r²SCAN gives C8Nb3Si5 (P3m1) (P = 2 GPa) a calculated band gap of 0.00 eV. LC-ωPBE gives KCdFBrCl (P1) a calculated band gap of 10.04 eV. r²SCAN gives AsB3InP3 (Cm) (ε_biax = +0.5% in the (001) plane) an average volume per atom of 15.5 Å³/atom. HSE predicts that CoMg2O3 (Immm) (remark: not the ground state; doubtful: a reported test of magnetic order or of stability may not show what is said of it) has a magnetic moment of 0.00 Bohr magnetons per atom. r²SCAN predicts that Co3Ni2 (R-3m) has an average volume per atom of 10.7 Å³/atom. GAM predicts that Hg4STe3 (P-43m) has an average volume per atom of 36.5 Å³/atom. mBJ gives CaO3Zn2 (Immm) an electron band mass of 0.41 mₑ. GGA-PBEsol gives AgCl6NaRu (P312) an average volume per atom of 23.7 Å³/atom. r²SCAN gives ordered Sn0.5Ge1.5Pb3 (I-4m2) (+3% equibiaxial strain in (001), other strain components zero) an average nearest-neighbor distance of 2.861 Å, a min. Sn–1NN distance of 2.953 Å and a longest Sn–neighbour distance in the first coordination sphere of 2.953 Å. HSE gives As2Ga5N3 (C2) an electron band mass of 0.11 mₑ. vdW-DF-cx predicts that CaS2Sn (P4/nmm) (relaxed from the Pmn2_1 phase) has a calculated smallest valence-to-conduction band gap at the same k-point of 0.622 eV. r²SCAN predicts that Co2Ga3RuSc3 (P-62m) (remark: doubtful) has an average volume per atom of 15.8 Å³/atom. r²SCAN gives orthorhombic AlKO2 (ε_biax = +0.8% in the (001) plane) a longest O–neighbour distance in the first coordination sphere of 1.765 Å and an out-of-plane strain normal to (001) of -0.716 %. r²SCAN+D3(BJ)-ATM gives MgO12Ta5 (C2) a N(E) within ~0.4 eV of EF of 0.160 states/eV per atom. r²SCAN predicts that Mo3O8Sr2 (C2/m) (remark: doubtful: two programs disagree under PBEsol) has a 589 nm reflectivity of 23.73 % and an optical extinction coefficient at a wavelength of 589 nm of 1.212. GGA-PBEsol gives C2PbSiTi4 (P-6m2) an average volume per atom of 13.9 Å³/atom. LAK predicts that CaBSbO5 (P3121) (remark: doubtful: it includes the strain energy of another functional's geometry) has an enthalpy of formation of -2.31 eV per atom. HSE06+D3 predicts that C3Te8 (P-1) (at 1 GPa) has a calculated band gap of 0.72 eV. HSE06+D3 gives C8H8N18O8 (P-1) (+2% biaxial strain in the (001) plane) a calculated band gap of 2.93 eV. GGA-PBEsol gives O8Sb2Sr3 (R-3m) (+2% equibiaxial strain in (0001), other strain components zero) an electron band mass of 0.36 mₑ. HSE predicts that LaPdSn2 (Cmcm) (remark: doubtful: the k-mesh, or the interpolation on it, may be too coarse) has a N(E) within ~0.2 eV of EF of 0.365 states/eV per atom. r²SCAN gives Ba2O6TlV (R-3) (remark: doubtful: the cell is unstable against strain in DFT) a Voigt–Reuss–Hill shear modulus of 69.28 GPa, a Hill-averaged Young's modulus of 179.3 GPa, a c11 of 237.7 GPa, a c12 of 98.90 GPa, a c13 of 98.41 GPa and a c33 of 238.2 GPa. mTASK gives IOSb (P4/nmm) an E_onset (α = 10 μm⁻¹) of 3.185 eV, a 589 nm reflectivity of 22.24 %, a refractive index at 589 nm of 2.785, an optical extinction coefficient at a wavelength of 589 nm of 0.000, a refractive index at 193 nm of 1.729 and an optical extinction coefficient at a wavelength of 193 nm of 2.139. HSE predicts that Rh2CoBi (I4/mmm) (spins up-up-down) has a calculated band gap of 0.00 eV. HSE06+D3(BJ) gives Se8Sn3V (P-3m1) (ε_biax = -2.25% in the (0001) plane) a highest spin magnetic moment among all atomic sites of 1.437 Bohr magnetons. r²SCAN gives C10H8BrNO2S (P-1) (remark: doubtful: it includes the strain energy of another functional's geometry) an enthalpy of formation of -0.11 eV per atom. GGA-PBEsol gives AlB2Fe2 (Cmmm) (+2.4% equibiaxial strain in (001), other strain components zero) (remark: doubtful) a strain-induced change in total energy of 17.17 meV per atom. When unstrained AuSn4 (Aea2) is measured, the volume is 24.84 Å³/atom (diffraction). SevenNet-l3i5 (machine-learned potential) predicts that eta-AuSn4 (Ccce) (+2.4% uniaxial deformation along [100]) has an average volume per atom of 26.5 Å³/atom. PET-OMat-S (machine-learned potential) gives AgCu4NiSn2 (Pm) an average volume per atom of 15.0 Å³/atom. HSE06+D3(BJ) gives O4S3TeTi4 (I4mm) an E_onset (α = 10 μm⁻¹) of 1.610 eV, a 589 nm reflectivity of 38.84 %, a refractive index at 589 nm of 3.992, an optical extinction coefficient at a wavelength of 589 nm of 1.089, a refractive index at 193 nm of 1.296 and an optical extinction coefficient at a wavelength of 193 nm of 1.926. r²SCAN predicts that InMnTa2 (P4/mmm) has an isotropic aggregate VP of 4.565 km s⁻¹, a transverse sound velocity vt of the polycrystalline aggregate of 2.417 km s⁻¹ and a ΘD (elastic) of 313.0 K. In experiments on unstrained CuGa0.5Al0.5Se2 (alloy), the band gap is 2.21 eV (single crystal, 10 K, from A exciton series, wavelength-modulated reflectivity). GGA-PBEsol gives ordered CuGa0.5Al0.5Se2 (Aem2) (ε_biax = +1.2% in the (001) plane) a calculated band gap of 0.00 eV.